Calculated properties

## tetragonal ordered Hf₀.₅Ti₀.₅IrAuGa in P4̄m2, No. 115
DFT-r2SCAN results
electronic density of states near the Fermi level (within about 0.2 eV): 0.432 states/eV per atom

## tetragonal YAlO₂S in P4mm, No. 99, cell parameters taken from BiAlO₂S
HISS results
calculated smallest direct gap: 5.152 eV

## HfCuGeSi in P4/nmm
optB88-vdW results
V/N: 16.1 Å³/atom

## YInCO in R-3m
DFT-r2SCAN results
remark: doubtful
mean electronic dielectric constant ε∞: 7.989
mean long-wavelength refractive index: 2.826

## wurtzite aluminum nitride, uniaxial strain ε = +0.5% along [0001]
DD-r2SCANH results
calculated band gap: 6.67 eV
measured: unstrained AlN (2H, P63mc): band gap = 6.2 eV (direct)

## monoclinic barium pernitride in C2/c, No. 15
DFT-HSE06 results
lowest optical-branch frequency at the BZ center (negative for an imaginary mode): 85.99 cm^-1

## rhombohedral YSc₅AlN₇ in R3m, No. 160, uniaxial strain ε = -3% along [11̄00]
DFT-r2SCAN results
remark: without LO-TO splitting
highest optical phonon frequency at Γ: 711 cm^-1

## K2PdF6 in P-3m1
r2SCAN+D3(BJ) results
lowest optical-branch frequency at the BZ center (negative for an imaginary mode): 76.35 cm^-1
mean electronic dielectric constant ε∞: 2.484
mean long-wavelength refractive index: 1.576
ne − no: -0.052

## cubic ordered Mg₀.₂₅Hg₀.₇₅Te in P4̄3m, No. 215
DFT-r2SCAN results
Poisson's ratio from the Hill-averaged bulk and shear moduli: 0.344
polycrystalline longitudinal elastic wave velocity vl: 2.929 km s⁻¹
transverse sound velocity vt of the polycrystalline aggregate: 1.429 km s⁻¹
θD from elastic constants: 146.0 K

## Zn4Se2STe in Pm
HLE17 results
electron band mass: 0.19 m_e

## trigonal Mg₃Pb₃Se₅Te in P3m1, No. 156
DFT-PBEsol results
E_form: -0.70 eV per atom

## wolframite-type nickel tungstate, under biaxial strain of +2% in the (001) plane
DFT-HSE06 results
remark: not the ground state
calculated band gap: 3.73 eV
measured: NiWO4 (P2/c): optical gap = 3.0 eV (from a Tauc plot that assumes an indirect gap, at room temperature, by optical absorption, on a platelet of compacted powder)

## monoclinic ordered Sn₀.₂Si₀.₈ in C2/m, No. 12
PET-OMAD-S (machine-learned potential) results
V/N: 22.5 Å³/atom

## SrCa5Ga4As8 in C2
DFT-HSE06 results
E_form: -0.96 eV per atom

## trigonal magnesium orthosilicate in P3̄m1, No. 164
DFT-r2SCAN results
static dielectric constant: 7.5
measured: Mg2SiO4 (forsterite, orthorhombic, Pnma): static permittivity = 6.2

## rhombohedral Cd₅ZnSSe₅ in R3, No. 146, under biaxial strain of -1% in the (0001) plane
DFT-HSE06 results
lowest optical-branch frequency at the BZ center (negative for an imaginary mode): 38.91 cm^-1

## tetragonal CaRhN in P4₂/mmc, No. 131
DFT-r2SCAN results
electronic density of states near the Fermi level (within about 0.4 eV): 0.420 states/eV per atom

## rhombohedral InGa₅NP₄As in R3, No. 146
LC-ωPBE results
alloy formation enthalpy from the R3 parent compounds In₆NP₄As and Ga₆NP₄As: 3.323 meV per atom

## CoNi5 in P4/mmm
r2SCAN-L results
E_form: 0.00 eV per atom

## tetragonal MgY₂SnN₄ in I4̄2m, No. 121
DFT-HSE06 results
calculated smallest direct gap: 2.904 eV
directional harmonic mean hole mass ⟨1/mh*⟩⁻¹: 1.806 m_e
VRH shear modulus G: 38.37 GPa
Hill-averaged Young's modulus: 104.0 GPa
elastic stiffness constant C11: 152.6 GPa
elastic stiffness constant C12: 102.0 GPa

## Rb2RuClBr5 in I4mm
DFT-PBEsol results
compression modulus: 14 GPa

## orthorhombic BeCd₂HgSe₄ in Pmm2, No. 25
DFT-HSE06 results
calculated band gap: 1.36 eV

## B5N4As in Imm2
DFT-r2SCAN results
cell length c: 3.842 Å
crystallographic density Dx: 4.245 g/cm³
avg. NN distance rNN: 1.618 Å

## tetragonal Cs₂YbCl₄ in I4/mmm, No. 139
DFT-HSE06 results
remark: doubtful
V/N: 37.1 Å³/atom

## tetragonal AgZnSbO₄ in I4̄, No. 82, cell parameters taken from AgZnAsO₄
DFT-HSE06 results
calculated band gap: 1.70 eV

## rhombohedral Mg₃Zn₄S₇ in R3m, No. 160
DFT-r2SCAN results
V/N: 20.9 Å³/atom

## trigonal BaPbWO₆ in P312, No. 149, at a pressure of 4 GPa
DFT-r2SCAN results
(V − V0)/V0: -5.177 %

## orthorhombic TaTiSi₄ in Amm2, No. 38
DFT-HSE06 results
remark: doubtful: it includes the strain energy of another functional's geometry
E_form: -0.45 eV per atom

## monoclinic ordered Hg₀.₅Zn₀.₅Se₀.₇₅Te₀.₂₅ in Cm, No. 8, under biaxial strain of -2.4% in the (001) plane
DFT-PBEsol results
remark: without LO-TO splitting
highest optical phonon frequency at Γ: 221 cm^-1

## rhombohedral YNi₂Zn in R3̄m, No. 166
DFT-HSE06 results
compression modulus: 92 GPa

## LiInS in Cmcm
DFT-r2SCAN results
E_form: -0.97 eV per atom

## IrCu4Al3 in P3m1
DFT-HSE06 results
calculated band gap: 0.00 eV